Calculated properties

## α-cristobalite SiO2 (P4_12_12, #92), +2% biaxial strain in the (110) plane
BEEF-vdW results
volume: 15.0 Å³ per atom
observed: unstrained SiO2 (P41212): volume = 14.11 Å³/atom (10 K, diffraction)

## HfZr2ScGa4Sb4 (Imm2, #44)
PBEsol results
volume: 21.1 Å³ per atom

## YLuZnIn (I4/mmm, #139)
PBEsol results
volume: 22.8 Å³ per atom

## AuBSe2 (I-42d, #122)
r2SCAN results
volume: 19.0 Å³ per atom

## HfZrHg2 (P4mm, #99)
PBEsol results
volume: 20.8 Å³ per atom

## Hf2V3Co (R-3m, #166), -2% uniaxial strain along [11-20]
SevenNet-0 (machine-learned potential) results
volume: 15.8 Å³ per atom

## CsRbGeCl4 (I4mm, #107), +2% uniaxial strain along [110]
PET-MAD-S 1.6 (machine-learned potential) results
volume: 33.2 Å³ per atom

## Ru3Rh2Pt (P3m1)
HSE06 results
volume: 13.6 Å³ per atom

## LiLuNiSn (F-43m, #216)
OFR2 results
volume: 16.3 Å³ per atom

## W2MoGeC4 (P3m1, #156)
r2SCAN+rVV10 results
volume: 12.5 Å³ per atom

## Mo2CuAl (I4/mmm, #139)
PBEsol results
volume: 14.2 Å³ per atom

## LaZnPN (R3m, #160)
HSEsol+SOC results
volume: 19.4 Å³ per atom

## Rb2HgGeSe4 (I-42m, #121), -0.5% biaxial strain in the (100) plane
PET-OMat-S (machine-learned potential) results
volume: 31.5 Å³ per atom

## AgTlI2 (I4/mcm), at 4 GPa
PET-OMat-S (machine-learned potential) results
volume: 30.3 Å³ per atom
observed: AgTlI2 (I4/mcm) at ambient pressure: volume = 33.30 Å³/atom (diffraction)

## AsSeCl (P2_1/m, #11)
HSE06+D3(BJ) results
volume: 23.6 Å³ per atom

## HgIn2SeTe3 (P1, #1)
r2SCAN results
volume: 34.6 Å³ per atom

## PdAuAgIn (I-4m2, #119)
r2SCAN-L results
volume: 17.8 Å³ per atom

## ZnSiAs2 (R3m, #160)
PBEsol results
volume: 21.6 Å³ per atom

## LaY3C8 (Immm)
PBEsol results
volume: 14.3 Å³ per atom

## CaIn2O4 (Fd-3m, #227)
LDA results
volume: 14.0 Å³ per atom

## NiSi2 (P4/mmm, #123)
HSE06 results
volume: 13.0 Å³ per atom
observed: NiSi2 (Fm-3m): volume = 13.17 Å³/atom (diffraction)

## Gd6Ga2CO (Fm-3m, #225)
PBEsol results
volume: 21.7 Å³ per atom

## In2BP3 (I-4m2, #119), +3% uniaxial strain along [001]
PET-OMAD-S (machine-learned potential) results
volume: 20.2 Å³ per atom

## CdO (Fm-3m, #225), +2.4% biaxial strain in the (001) plane
PBEsol results
volume: 13.4 Å³ per atom
observed: unstrained CdO (Fm-3m): volume = 12.95 Å³/atom (diffraction)

## Ba2HfZrO6 (Fm-3m, #225)
HSE06 results
volume: 14.6 Å³ per atom

## Sc3SbBi2 (P-3m1, #164)
MACE-MPA-0 (machine-learned potential) results
volume: 26.7 Å³ per atom

## KRbAl2Te4 (P2/m, #10)
LDA results
volume: 33.4 Å³ per atom

## CdZn3GeO6 (R3m)
PBEsol0+SOC results
volume: 11.5 Å³ per atom

## VAg (Pmma, #51)
optPBE-vdW results
volume: 15.6 Å³ per atom

## ZrTiPt2Si2 (P-4m2, #115), -3% biaxial strain in the (001) plane
r2SCAN results
volume: 17.5 Å³ per atom

## HgSiS (Pmn21)
HSE06 results
remark: doubtful: it relaxed to a cell whose proportions differ from the given one's by over 8%
volume: 24.1 Å³ per atom

## Ag4AuSn (C2, #5)
PBEsol results
volume: 17.6 Å³ per atom